| formula | space group | case | method | remark | result | lab value |
|---|---|---|---|---|---|---|
| Rb2PdCl3I | Amm2, orthorhombic | - | HSE06 | - | volume 36.3 Å³ per atom | - |
| SnHgS2(010) slab | P-1, triclinic | film 10.4 angstroms in thickness | HSE06 | - | near-Fermi-level density of states (DOS, window half-width ≈ 0.2 eV) 0.322 states/eV per atom | - |
| HfNb3Mo2N6 | P3m1, trigonal | - | MS2 | - | near-Fermi-level density of states (DOS, window half-width ≈ 0.4 eV) 0.391 states/eV per atom | - |
| YH6Cu3O6Cl3 | P-3m1 | F substituting for Cl (14-fold site), 1 in 6 | r²SCAN | not the ground state | cell length a 6.728 Å; unit cell dimension c 5.480 Å; avg. dopant–NN distance (14 neighbors) 2.742 Å; ΔV_atom/V_atom -2.934 % | - |
| CuIn2 | I41/acd | neutral Cu-on-In antisite (10-fold site), 24-atom cell | HSEsol | - | near-Fermi-level density of states (DOS, window half-width ≈ 0.4 eV) 0.269 states/eV per atom | - |
| Ti2TaC2N | P-3m1 | (10-10) surface, 10.6 Å film | N12 | doubtful: it includes the strain energy of another functional's geometry | surface formation energy 3.60 J/m^2 | - |
| Ru2NiCuAl4 | Pmmm | - | HISS+SOC | - | calculated Eg 0.00 eV | - |
| Ti3Mo3Ge2Si | P-62m | - | SevenNet-l3i5 (machine-learned potential) | without LO-TO splitting | highest-frequency Γ mode without LO–TO splitting 382 cm⁻¹ | - |
| ThSe (thorium monoselenide) | - | (110) surface slab, slab thickness of about 10 Å | v2-sregTM | - | vacuum work function 2.64 eV | - |
| AuGa5Te8 | P-42m, tetragonal | - | r²SCAN | - | cell length a 5.957 Å; unit cell dimension c 12.29 Å | - |
| TaNb7AsP7 | P2, monoclinic | neutral Ta antisite on the Nb site (Ta_Nb) (site 1 of 5), 32 atoms per supercell, pure elements as reference | r2SCAN+SOC | doubtful: it includes the strain energy of another functional's geometry | formation energy E_f 0.17 eV | - |
| BaMnWO6 | P312, trigonal | - | PBEsol | - | calculated Eg 1.54 eV | - |
| Fe4ZnGa(110) slab | C2/m, monoclinic | film 14.0 angstroms in thickness | PBEsol | - | surface formation energy 2.71 J/m^2 | - |
| Sc4PdAg3(110) slab | P4/mmm, tetragonal | film 11.8 angstroms in thickness | r²SCAN | doubtful: the k-mesh, or the interpolation on it, may be too coarse | near-Fermi-level density of states (DOS, window half-width ≈ 0.2 eV) 0.813 states/eV per atom | - |
| TaW5Mo3 | P-1, triclinic | Nb substitutional on Ta (Nb_Ta), substituted fraction x = 1/4 | PBEsol | - | substitutional energy 0.14 eV | - |
| La2Pd4Ga3Al | C222, orthorhombic | Pt substitutional on Pd (Pt_Pd) (site 1 of 3), substituted fraction x = 1/12 | PBEsol | - | near-Fermi-level density of states (DOS, window half-width ≈ 0.4 eV) 0.633 states/eV per atom | - |
| Co2Pt2Ni3(101) slab | I4/mmm, tetragonal | film 7.8 angstroms in thickness | r²SCAN | - | surface formation energy 2.24 J/m^2 | - |
| KCdSbCl6(11-20) slab | P312, trigonal | film 13.7 angstroms in thickness | r²SCAN | - | E_vac − E_CBM 3.24 eV | - |
| Ti3Pt2NiGe3 | P3m1 | (11-20) surface, 8.2 Å film | SOGGA | doubtful: the gap is so narrow that the bands may be crossed or inverted | calculated Eg 0.08 eV | - |
| Sc2Rh4ZnIn | C2/m, monoclinic | - | PBEsol | - | near-Fermi-level density of states (DOS, window half-width ≈ 0.4 eV) 0.364 states/eV per atom | - |
| β-bismuth orthoniobate | - | Ta substitutional on Nb (Ta_Nb) (site 2 of 2), substituted fraction x = 1/4 | DD-r2SCANH | - | calculated largest eigenvalue gap in the neighborhood of the Fermi level 4.319 eV; calculated energy of the lowest unoccupied state relative to the highest occupied state 4.319 eV | BiNbO4 (P-1): optical gap = 3.36 eV (at an unstated temperature, by diffuse reflectance, on a polycrystal) |
| RuRh3Co2(11-20) slab | P3m1, trigonal | film 6.6 angstroms in thickness | HSE06 | - | calculated Eg 0.00 eV | - |
| Ba2SrIn | P4mm, tetragonal | neutral interstitial C atom (C_i), supercell size: 32 atoms | HSE06 | - | near-Fermi-level density of states (DOS, window half-width ≈ 0.4 eV) 0.896 states/eV per atom | - |
| SrCaHgP2(110) slab | Cmc21, orthorhombic | film 12.3 angstroms in thickness | PBEsol | - | ionization energy 3.10 eV | - |
| HgS | P42/mnm | (101) surface, 14.4 Å film | r2SCAN-L | - | calculated Eg 2.10 eV | bulk HgS (trigonal): band gap = 2.0 eV (approximate value) |
| Na2TlPS4 | I-42m, tetragonal | - | PET-OMat-S (machine-learned potential) | - | volume 25.8 Å³ per atom | - |
| Au3Ag4 | - | (001) film, about 12 Å thick | r²SCAN | - | vacuum work function 4.42 eV | - |
| rutile germanium oxide(100) slab | P42/mnm, tetragonal | film 11.1 angstroms in thickness | rSCAN | doubtful: it includes the strain energy of another functional's geometry | surface formation energy 1.24 J/m^2 | - |
| Fe3Pd4Ni | C2/m | Al substituting for Fe (next to 4 Fe and 8 Pd), 1 in 12 | r2SCAN+rVV10 | - | near-Fermi-level density of states (DOS, window half-width ≈ 0.4 eV) 0.643 states/eV per atom; electron spin polarization in an energy window around EF -61.49 %; net spin magnetisation per cell 43.75 Bohr magnetons; maximum spin magnetic moment on a single atom 3.493 Bohr magnetons | - |
| ilmenite-type zinc metasilicate | R-3, rhombohedral | Pt substitutional on Zn (Pt_Zn), 12.5% Pt-doped | RS-DDH | - | calculated largest eigenvalue gap in the neighborhood of the Fermi level 4.353 eV; calculated energy of the lowest unoccupied state relative to the highest occupied state 4.353 eV; net spin magnetisation per cell 2 Bohr magnetons; maximum spin magnetic moment on a single atom 1.343 Bohr magnetons | - |
| Ga4NAs3 | Amm2 | - | LDA | - | near-Fermi-level density of states (DOS, window half-width ≈ 0.4 eV) 0.140 states/eV per atom | - |
| TiVS3(100) slab | P21/m, monoclinic | film 11.4 angstroms in thickness | BEEF-vdW | - | vacuum work function 5.17 eV | - |